According to PBEsol, Ba2In5Al3 (P-4m2, #115) (-0.75% biaxial strain in the (001) plane) (remark: doubtful) has a DOS within ~0.2 eV of EF of 0.267 states/eV per atom. At the r2SCAN level, In2AlSb2As (Cm, #8) shows a calculated smallest valence-to-conduction band gap at the same k-point of 0.489 eV. In experiments on Sn3SSe5 (alloy, P-3m1), the optical gap is 1.41 eV (300 K, piezoreflectance). At the r2SCANh level, Sn3SSe5 (Cm) shows a calculated smallest valence-to-conduction band gap at the same k-point of 1.481 eV. When unstrained WO3 (P21/c) is measured, the refractive index is 2.5 (single crystal, 298 K, mean of principal indices, modified Chaulnes method). According to HSE06, tetragonal WO3 (P4/ncc, #130) (-1.5% uniaxial strain along [001]) (remark: doubtful: the cell's symmetry or starting geometry may have kept it from a lower structure) has an onset of the high-absorption region (α ≥ 10/μm) of 2.943 eV, a R(589 nm) of 22.02 %, a n(589 nm) of 2.768, a 589 nm extinction coefficient of 0.007, a n(193 nm) of 1.805 and a 193 nm extinction coefficient of 2.075. At the LDA level, Rh7Si (Fm-3m, #225) shows a calculated band gap Eg of 0.00 eV. According to r2SCAN+D3(BJ), Ga7AlTeSe7 (P3m1, #156) (at 4 GPa) has a cell volume per atom of 23.0 Å³ per atom. According to PBEsol, In4B3P6Sb (R3m) has a lowest q = 0 optical phonon frequency ν_opt (minus sign if imaginary) of 33.21 cm-1. As measured, CaMoO4 (I41/a) has a shear modulus of 39.9 GPa (powellite, single crystal, 298 K, isotropic average), a Young's modulus of 103 GPa, a Poisson's ratio of 0.29, a longitudinal speed of sound of 5.634 km/s (293 K, Hill average from single-crystal elastic constants) and a transverse speed of sound of 3.066 km/s (tetragonal, single crystal, 298 K, Hill average of single-crystal constants, adiabatic, ultrasonic pulse). At the rVV10 level, powellite (CaMoO4) shows a shear modulus (VRH average) of 39.50 GPa, a polycrystalline Young's modulus (Hill) of 102.5 GPa, a Poisson's ratio (Voigt–Reuss–Hill average) of 0.297, a polycrystalline P-wave velocity of 5.719 km/s and a polycrystalline transverse sound velocity of 3.071 km/s. At the PBEsol level, CaGeTe2 (Fd-3m) shows a formation energy of -0.80 eV per atom. According to PBEsol, La5PSb4 (I4/mmm, #139) has a DOS within ~0.2 eV of EF of 0.139 states/eV per atom. According to HSE12s, LaZn3O4 (Pm-3n, #223) has a DOS within ~0.4 eV of EF of 0.156 states/eV per atom. At the M06-HF level, wurtzstannite Cu2ZnSnS4 shows a calculated band gap Eg of 7.25 eV. According to r2SCAN+D3(BJ), anti-rutile Ti2N (+1.2% biaxial strain in the (100) plane) has a calculated band gap Eg of 0.00 eV. At the PBEsol level, CaTlO3 (Pm-3m, #221) shows a DOS within ~0.2 eV of EF of 0.229 states/eV per atom, a shear modulus (VRH average) of 41.86 GPa, a polycrystalline Young's modulus (Hill) of 112.4 GPa, a C11 of 227.2 GPa, a C12 of 64.30 GPa and a C44 of 25.90 GPa. At the SG4 level, HfMo3W2N6 (P3m1, #156) (on the lattice of HfMo3Cr2N6) shows a DOS within ~0.4 eV of EF of 0.356 states/eV per atom. According to RPA@r2SCAN, LaAg2Si2 (I4/mmm, #139) has a formation energy of -0.42 eV per atom.